First-principles data

When La3Pd2Sn4 (C2/m, no. 12) is calculated with r²SCAN, the average net Bader charge per La atom is 1.55 e, the average net Bader charge per Pd atom is -1.03 e and the average net Bader charge per Sn atom is -0.65 e.
We ran r²SCAN on Zr3Ta (Pmmn, no. 59) and found that its CIELAB lightness L* is 78, its CIELAB a* is 3, its yellowness (b*) is 0.00 and its C* is 3.
When Hf5Fe4Ni (P4/mmm, no. 123) is calculated with r²SCAN, the minimum hafnium–iron bond distance d_min is 2.69 Å and the minimum hafnium–nickel bond distance d_min is 2.74 Å.
We ran r2SCAN+rVV10 on CsLiBeBr4 (P2_1/m, no. 11) and found that its Cs 5p electron count per atom (filled states) is 6.0, its normalized first moment of the occupied Cs 5p projected density of states about the VBM is -7.08 eV, its Br 4p electron count per atom (filled states) is 5.5 and its normalized first moment of the occupied Br 4p projected density of states about the VBM is -1.82 eV.
We ran r2SCAN+U on MnGa2MoO8 (Cmmm, no. 65) and found that its Pugh's ductility index (B/G) is 1.95, its longitudinal sound velocity is 7.73 km s⁻¹, its transverse sound velocity is 4.26 km s⁻¹, its average speed of sound is 4.75 km s⁻¹, its T_D is 653 K and its κ_L,min is 1.9 W/m-K.
When La2Rh5InB2 (P4/mbm) is calculated with r²SCAN, the R at λ = 450 nm is 44 %, the R at λ = 550 nm is 43 %, the R at λ = 633 nm is 45 % and the R at λ = 650 nm is 45 %.
We ran r2SCAN+U+rVV10 shifted to the HSE06 gap on TlCoFe2Br8 (P1, no. 1) and found that its 589 nm refractive index for polarization 36° off the c-axis is 2.13, its refractive index at 589 nm for light polarized at 45° to b is 2.16 and its index of refraction at 589 nm along a principal axis tilted 13° from a is 2.17.
When Zr2AgGa2 (C2/m) is calculated with r²SCAN, the Ga 4p electron count per atom (filled states) is 2.6 and the centre of gravity of the occupied Ga 4p states with respect to the Fermi energy is -2.54 eV.
When Ag4Au5 (I4/mmm) is calculated with r²SCAN, the shortest Ag–Ag bond length is 2.89 Å and the shortest Au–Au bond length is 2.89 Å.
We ran r²SCAN on Ca3Pd7Zn2 (R-3m, no. 166) and found that its real dielectric function ε_1(633 nm) is -8.1 and its dielectric loss factor ε″ at 633 nm wavelength is 18.
When La8Co3Ni2 (C2/m) is calculated with r²SCAN, the density ρ is 6.28 g/cm3.
When BaGa2Sn3 (P6/mmm, no. 191) is calculated with r²SCAN, the resistivity–mean free path product along the worst axis is 21.1 ×10⁻¹⁶ Ω m².
We ran r²SCAN on GdPu2H8 (Immm) and found that its average net Bader charge per Gd atom is 1.82 e, its average net Bader charge per Pu atom is 1.59 e and its average net Bader charge per H atom is -0.62 e.
When Cs2MnSiO4 (Cmc2_1, no. 36) is calculated with r2SCAN+U shifted to the HSE06 gap, the real part of the refractive index for E ∥ a at 589 nm is 1.72, the RI at 589 nm (along b) is 1.72 and the real part of the refractive index for E ∥ c at 589 nm is 1.73.
We ran r2SCAN+rVV10 on C11H9CuN2O6P (P-1, no. 2) and found that its C 2p electron count per atom (filled states) is 2.6, its normalized first moment of the occupied C 2p projected density of states about the VBM is -5.46 eV, its P 3p electron count per atom (filled states) is 1.1, its normalized first moment of the occupied P 3p projected density of states about the VBM is -6.13 eV, its O 2p electron count per atom (filled states) is 4.9 and its normalized first moment of the occupied O 2p projected density of states about the VBM is -3.70 eV.
We ran r²SCAN on Ba2MgPtAu (P4/nmm, no. 129) and found that its resistivity–mean free path product along the worst axis is 72.2 ×10⁻¹⁶ Ω m².
When Na2BaU2O7 (I4/mmm, no. 139) is calculated with r2SCAN+U, the principal component of the electric field gradient at the sodium site is 1.53 ×10²¹ V/m², the electric field gradient asymmetry η at the sodium nucleus is 0.00, the unsigned quadrupole coupling constant (QCC) of Na is 3.85 MHz, the highest Na NQR frequency is 1.92 MHz, the principal component of the electric field gradient at the barium site is -2.77 ×10²¹ V/m² and the electric field gradient asymmetry η at the barium nucleus is 0.00.
When ZnTe (Cmcm, no. 63) is calculated with HSE, the theoretical E_g is 0.0 eV. In experiments on ZnTe (F-43m), the band gap is 2.26 eV.
When VNi12In3 (P4/mmm, no. 123) is calculated with r²SCAN, the total magnetic moment per atom is 0.1 μB/atom.
We ran r²SCAN on TiPt5Zn4 (P4/mmm) and found that its highest spin moment in any atom-centred sphere is 0.64 μ_B.
We ran r2SCAN+rVV10 on CsTaS3 (P63mc) and found that its m* of holes parallel to the (001) plane is 1.2 m0 and its effective hole mass along the crystallographic c axis is 1.3 m0.
When TiZnIn (P6_3/mmc, no. 194) is calculated with r²SCAN (remark: metallic, and in good metals electrons carry most of the heat), the Pugh's ductility index (B/G) is 1.62, the longitudinal sound velocity is 4.95 km s⁻¹, the transverse sound velocity is 2.88 km s⁻¹, the average speed of sound is 3.20 km s⁻¹, the T_D is 365 K and the κ_L,min is 0.88 W/m-K.
We ran r2SCAN+rVV10 on C14H18MgO (C2/c, no. 15) and found that its m_e* is 2.50 m0.
When CeCu6O8Br (Fm-3m, no. 225) is calculated with r²SCAN, the Ce 5d electron count per atom (filled states) is 1.3, the centre of gravity of the occupied Ce 5d states with respect to the Fermi energy is -4.92 eV, the Ce 4f electron count per atom (filled states) is 0.9, the centre of gravity of the occupied Ce 4f states with respect to the Fermi energy is -2.29 eV, the Cu 3d electron count per atom (filled states) is 9.2 and the centre of gravity of the occupied Cu 3d states with respect to the Fermi energy is -2.85 eV.
We ran r2SCAN+rVV10 shifted to the HSE06 gap on RbNa2I3 (Immm, no. 71) and found that its n_∞ is 1.76, its high-frequency dielectric constant is 3.10, its RI at 589 nm is 1.80, its zero-frequency electronic birefringence Δn(0) is 0.023, its birefringence at 589 nm is 0.026 and its Abbe number (ν_d) is 25.
We ran r²SCAN on Sr2NiIr3Sn4 (P-4m2, no. 115) and found that its Sn 5p electron count per atom (filled states) is 2.9 and its centre of gravity of the occupied Sn 5p states with respect to the Fermi energy is -3.35 eV.
When LaRhSn2 (Cmcm) is calculated with r²SCAN, the density of states at the Fermi level with spin-orbit coupling is 0.35 per eV per atom.
We ran r²SCAN on ZrMn6Ga6 (Imm2, no. 44) and found that its average Bader volume per Zr atom is 15.6 Å³, its average Bader volume per Mn atom is 13.1 Å³ and its average Bader volume per Ga atom is 17.1 Å³.
We ran HSE on Cs3Cu2MnCl8 (P2_1/m, no. 11) and found that its largest unsigned sphere-projected magnetic moment among manganese sites is 4.43 μ_B and its largest unsigned sphere-projected magnetic moment among copper sites is 0.36 μ_B.
When NaAc2InTe4 (P2/m, no. 10) is calculated with r2SCAN+rVV10, the energy above the convex hull is 67 meV atom⁻¹, the crystal binding energy relative to isolated atoms is 4.11 eV/atom, the density ρ is 6.03 g/cm3 and the ΔH_f (incl. SOC) is -1.418 eV/atom.
When PdInSn3 (C2/m, no. 12) is calculated with r²SCAN, the theoretical E_g^SOC is 0.00 eV.
We ran r²SCAN on Fe3Co (P4/nmm, no. 129) and found that its principal component of the electric field gradient at the cobalt site is -0.37 ×10²¹ V/m², its electric field gradient asymmetry η at the cobalt nucleus is 0.00, its unsigned quadrupole coupling constant (QCC) of Co is 3.78 MHz and its highest Co NQR frequency is 0.811 MHz.